Calculated properties

Calculations on a sheet of ZrTe2 (+1.5% biaxial strain in its plane) with PBEsol yield an E_vac − EF of 4.94 eV. With GFN1-xTB (tight binding), we obtain for ordered Si0.75Sn0.25 (P-4m2) (ε_biax = -1.6% in the (001) plane) an energy relative to the unstrained structure of 4.047 meV atom⁻¹ and an average in-plane stress (tensile positive) of -1.730 GPa. With WC, we obtain for PbSnSeTe (R3m) a formation energy of -0.46 eV/atom. Calculations on ScTaV2Re2 (Imm2) with PBEsol yield a cell volume per atom of 15.7 Å³/atom. Calculations on PdNi3Ge4 (Pm) (pressurized to 5 GPa) with r2SCAN yield a DOS at EF of 0.242 states/eV per atom. With GFN1-xTB (tight binding), we obtain for a sheet of NbWS4 (-1.5% biaxial strain in its plane) a lowest optical phonon frequency at Γ (imaginary shown as negative) of 112.6 cm^-1. With PBE+D3(BJ), we obtain for KNa2AuO2 (I4mm) (remark: doubtful) an electron band mass of 1.00 m_0. Calculations on KInPI (R3m) with PBE yield a cell volume per atom of 32.2 Å³/atom. Calculations on Co2Si (Pnma) with LDA (remark: doubtful: it includes the strain energy of another functional's geometry) yield a formation energy of -0.59 eV/atom. Measurements on it find a formation enthalpy of -27.6 kcal/mol (Co2Si type, orthorhombic). Calculations on a sheet of SrBiTe2F with LAK (remark: doubtful) yield a hole conductivity effective mass (directional harmonic mean) of 0.350 m_0. Calculations on ordered Ta0.4Nb0.6N (C2/m) with TPSS (remark: doubtful: it includes the strain energy of another functional's geometry) yield a formation energy of -1.01 eV/atom. With PBEsol, we obtain for ordered Sn1.5Ge1.5N4 (Pm) (ε_biax = -2.25% in the (001) plane) a cell volume per atom of 13.7 Å³/atom. Calculations on BaMgSe2 (R-3m) (pressurized to 2 GPa) with MACE-MPA-0 (machine-learned potential) yield a cell volume per atom of 27.3 Å³/atom. Calculations on PbHgSeTe (P4/mmm) (at 2 GPa) with PET-OMAD-S (machine-learned potential) yield a cell volume per atom of 27.2 Å³/atom. Calculations on Zr4AgCu (C2/m) (ε_biax = +2.25% in the (010) plane) with PBEsol yield a D(E) averaged from about 0.2 eV below to about 0.2 eV above EF of 0.700 states/eV per atom, an energy relative to the unstrained structure of 10.64 meV atom⁻¹ and an average in-plane stress (tensile positive) of 3.878 GPa. With PBE, we obtain for MgLa2WO6 (R-3) a cell length a of 5.811 angstrom, a unit-cell parameter c of 13.05 angstrom, a calculated density of 7.595 g/cm^3 and a mean NN distance of 2.112 angstrom. With PBEsol, we obtain for wurtzite zinc selenide (ε_biax = +3% in the (0001) plane) a cell volume per atom of 23.4 Å³/atom. Experimentally, unstrained ZnSe (P63mc) has a volume of 22.39 Å³/atom (diffraction). With PET-MAD-S 1.6 (machine-learned potential), we obtain for rutile germania (P42/mnm) (+1.6% uniaxial deformation along [100]) an energy relative to the unstrained structure of 1.617 meV atom⁻¹ and an applied uniaxial stress (σ > 0 for tension) of 3.352 GPa. Calculations on 2H-WSSe (P63mc) (-1% biaxial strain in the (0001) plane) with r2SCAN yield a hole conductivity effective mass (directional harmonic mean) of 0.717 m_0. Calculations on Ni4MgPb (P-6m2) (pressurized to 10 GPa) with PET-MAD-S 1.6 (machine-learned potential) yield a cell volume per atom of 12.7 Å³/atom. Calculations on ordered WSe0.25S1.75 (R3m) with PBE+D3(BJ) yield a cell length a of 6.343 angstrom, a unit-cell parameter c of 18.29 angstrom, a calculated density of 8.117 g/cm^3, a mean NN distance of 2.418 angstrom, a d_min(W–first shell) of 2.408 angstrom and a largest W–ligand distance in the first coordination shell of 2.530 angstrom. Calculations on cubic lithium bismuthide (ε_biax = +1.2% in the (001) plane) with PBEsol yield a lowest optical phonon frequency at Γ (imaginary shown as negative) of 159.3 cm^-1. Calculations on ScGaO3 (R3c) (at the lattice parameters of ScAlO3) with MACE-MPA-0 (machine-learned potential) yield a bulk modulus K of 247 GPa. Calculations on ordered MgS0.5Se0.5 (R3m) with mBJ yield a calculated band gap of 4.06 eV. Calculations on tungsten disulfide (WS2) (P63/mmc) (ε_biax = -1.2% in the (0001) plane) with PET-MAD-S 1.6+D3(BJ) (machine-learned potential) yield a cell volume per atom of 17.6 Å³/atom. As measured, unstrained WS2 (P63/mmc) has a volume of 17.68 Å³/atom (diffraction). Calculations on ordered CoGe0.25Si0.75 (R3) (pressurized to 4 GPa) with SevenNet-0 (machine-learned potential) (remark: without LO-TO splitting) yield a highest-frequency Γ mode without LO–TO splitting of 414 cm^-1. With SevenNet-0 (machine-learned potential), we obtain for KNaTa2O6 (P4/mmm) (ε_biax = +2.4% in the (110) plane) an energy relative to the unstrained structure of 15.82 meV atom⁻¹ and an average in-plane stress (tensile positive) of 7.999 GPa. With PBEsol, we obtain for Ba2TiRuO6 (Pmm2) (+1.5% shear, axes [010] and [100]) a mean NN distance of 2.138 angstrom, a d_min(Ti–first shell) of 1.959 angstrom and a largest Ti–ligand distance in the first coordination shell of 2.008 angstrom. With LDA, we obtain for zinc blende Si0.5Ge0.5 a formation energy of 0.02 eV/atom. With PBEsol, we obtain for Sr2FeTaO6 (P4/mmm) (+0.5% uniaxial deformation along [100]) a D(E) averaged from about 0.2 eV below to about 0.2 eV above EF of 0.273 states/eV per atom, a spin polarisation near the Fermi level of -43.67 %, a largest local spin magnetic moment μ_spin of 3.111 μB, an energy relative to the unstrained structure of 0.284 meV atom⁻¹ and an applied uniaxial stress (σ > 0 for tension) of 1.548 GPa. With PET-OMat-S (machine-learned potential), we obtain for Ni20B6Sn3 (Fm-3m) (uniaxial strain ∥ [111]: +3%, transverse dimensions constant) an energy relative to the unstrained structure of 8.430 meV atom⁻¹ and an applied uniaxial stress (σ > 0 for tension) of 8.216 GPa. Calculations on Li2BiNbO6 (R-3) (at 2 GPa) with PET-OMat-S (machine-learned potential) yield a cell volume per atom of 11.5 Å³/atom.